r²SCAN+rVV10 run on Ba4SbI5 (Immm) finished: volume = 48 Å³ per atom
r2SCAN meta-GGA run on LiMg3Mn2H12 (R-3m) finished: volume = 8 Å³ per atom
r²SCAN+rVV10 run on cubic perovskite TiSnO3 finished: volume = 12 Å³ per atom
r2SCAN meta-GGA run on BaIn2 intermetallic (P6/mmm) finished: volume = 36 Å³ per atom
r2SCAN meta-GGA run on barium strontium tungsten oxide (BaSr2WO6) (F-43m) finished: volume = 16 Å³ per atom
GGA-PBE run on hexagonal Rb2MnF6 finished: volume = 18 Å³ per atom [experiment: volume = 15.67 Å³/atom (diffraction)]
r2SCAN meta-GGA run on La3Sb2As (P-3m1) finished: volume = 33 Å³ per atom
r²SCAN+U run on NiCrOF5 (P1) finished: volume = 12 Å³ per atom
r²SCAN+rVV10 run on cesium tin vanadium selenide (CsSnVSe4) (P21) finished: volume = 32 Å³ per atom
GGA-PBE run on Cr4Pt3Ge (P4/mmm) finished: volume = 14 Å³ per atom
r2SCAN meta-GGA run on V4Mn3Cu intermetallic (Im-3m) finished: volume = 13 Å³ per atom
r2SCAN meta-GGA run on Fe3Pd2Pt intermetallic (Pmmm) finished: volume = 14 Å³ per atom
r2SCAN meta-GGA run on yttrium rhodium boride (YRh3B2) (P6/mmm), spin polarization neglected finished: volume = 13 Å³ per atom
r²SCAN+rVV10 run on Cs2Pb2S3 (I213) finished: volume = 41 Å³ per atom
r2SCAN meta-GGA run on chromium thorium nitride (CrThN3) (P4mm) finished: volume = 12 Å³ per atom
r²SCAN+rVV10 run on lithium iron telluride (Li2FeTe2) (Ibam) finished: volume = 23 Å³ per atom
r2SCAN meta-GGA run on B2 MgTl (Pm-3m) finished: volume = 24 Å³ per atom [experiment: volume = 23.88 Å³/atom (diffraction)]
r2SCAN meta-GGA run on Ba2Ru3In intermetallic (R-3m) finished: volume = 22 Å³ per atom
r2SCAN meta-GGA run on Cs4Pb3P4S15 (P1) finished: volume = 31 Å³ per atom
r²SCAN+rVV10 run on Li5GeN3 (C2221) finished: volume = 9 Å³ per atom
r²SCAN+rVV10 run on Co2Se2BrCl (Pmm2) finished: volume = 20 Å³ per atom
r²SCAN+U+rVV10 run on lithium molybdenum bromide (Li2MoBr6) (R-3) finished: volume = 25 Å³ per atom
r²SCAN+rVV10 run on rubidium beryllium fluoride (RbBe2F5) (R3) finished: volume = 14 Å³ per atom [experiment: RbBe2F5 (P1): volume = 14.31 Å³/atom (diffraction)]
HSE06 hybrid DFT run on Rb3AgO (Pm-3m) finished: volume = 36 Å³ per atom
r2SCAN meta-GGA run on thallium osmium oxide (TlOsO4) (I41/a) finished: volume = 18 Å³ per atom
r2SCAN meta-GGA run on thorium iridium aluminum silicide (ThIrAl2Si) (I4mm) finished: volume = 19 Å³ per atom
GGA-PBE run on orthorhombic Ni3Sn2 finished: volume = 15 Å³ per atom
r²SCAN+U run on CdNi2F7 (C2/c) finished: volume = 13 Å³ per atom
GGA-PBEsol run on K2CuHgI5 (Fmm2) finished: volume = 41 Å³ per atom
r²SCAN+rVV10 run on silver iron sulfide (AgFeS2) (P-4m2) finished: volume = 20 Å³ per atom [experiment: AgFeS2 (I-42d): volume = 20.04 Å³/atom (diffraction)]
r2SCAN meta-GGA run on NbMn2Sb3 (P63/mcm) finished: volume = 22 Å³ per atom
GGA-PBEsol run on thallium lead oxide (Tl2PbO2) (P-3m1) finished: volume = 20 Å³ per atom